Computed values

r²SCAN, of the electrons alone, at long wavelengths run on tetragonal BiOI [P4/nmm] finished: n_max − n_min = 0.444, real part of the refractive index = 2.644
r2SCAN run on PbHfF6 [Cmme, No. 67] finished: ΔEf = -3.57 eV atom⁻¹
r2SCAN run on Sn3SeS2 [P3, No. 143] finished: calculated density = 4.82 g/cm3, E_hull (compound itself excluded from the hull) = 43 meV atom⁻¹, cohesive energy Ec = 3.47 eV atom⁻¹
HSE06 run on disodium hexatitanate (Na2Ti6O13) [C2/m, No. 12] finished: high-frequency dielectric constant = 4.30, wavenumber of the lowest optical phonon at the Γ point = 59 cm-1, maximum phonon frequency ω_max at Γ (with NAC) = 1028 cm-1
PBEsol run on CuZr2Se4 [Fd-3m, No. 227] finished: full-QHA αV/3 at 300 K (PBEsol) = 9.0 10⁻⁶/K, PBEsol thermal expansion mode cancellation ratio −α_neg/α_pos at 300 K = 9 %
r²SCAN+rVV10 run on beta-thorium diarsenide finished: calculated density = 8.83 g/cm3, E_hull (compound itself excluded from the hull) = 13 meV atom⁻¹, cohesive energy Ec = 5.41 eV atom⁻¹, Fermi-level density of states = 0.30 per eV per atom
HSE06 run on BaSbH [Imm2] finished: calculated VBM–CBM gap = 0.00 eV
r2SCAN run on Lu2(BO3)F3 [R32, No. 155] finished: ΔEf = -3.76 eV atom⁻¹
r²SCAN+rVV10 run on cubic zinc telluride finished: static dielectric constant used in the polaron calculation = 10.3
r²SCAN+rVV10 run on Cs2AgGaF6 [P-3m1, No. 164] (remark: with a line 98% as strong at 563 cm⁻¹) finished: frequency ω of the phonon with the highest Raman intensity = 523 cm-1
r²SCAN+rVV10 run on Cu2GaTe2I [I-4m2, No. 119] finished: calculated density = 5.94 g/cm3, E_hull (compound itself excluded from the hull) = 26 meV atom⁻¹, cohesive energy Ec = 3.22 eV atom⁻¹
r2SCAN run on Re2Al3Ge [Amm2, No. 38] finished: net magnetic moment μ = 0.11 μB per atom
r2SCAN run on PaO [Pm-3m] finished: V/N = 17.4 A^3/atom [lab value: PaO (Fm-3m): volume = 14.91 Å³/atom (diffraction)]
DD-r²SCANH with spin-orbit coupling run on NaNbMoO6 [P2_1, No. 4] finished: calculated VBM–CBM gap = 4.09 eV
HSE06 run on NaSrGaH6 [F-43m] finished: calculated VBM–CBM gap = 2.40 eV
r2SCAN run on NaCu3S8 [R-3, No. 148] finished: ΔEf = -0.26 eV atom⁻¹